Calculated properties

With PBEsol, we obtain for A15 V3Sn (-0.5% uniaxial strain along [110]) a volume of 14.7 Å³ per atom. When unstrained V3Sn (Pm-3n) is measured, the volume is 15.35 Å³/atom (diffraction).
With r2SCAN, we obtain for Ga3Al2NSb4 [R3m] a volume of 25.7 Å³ per atom.
Calculations on LiAgZn2 [Fm-3m] with r2SCAN yield a volume of 14.7 Å³ per atom.
With AM05, we obtain for Pb4S2SeTe [P4mm] a volume of 29.5 Å³ per atom.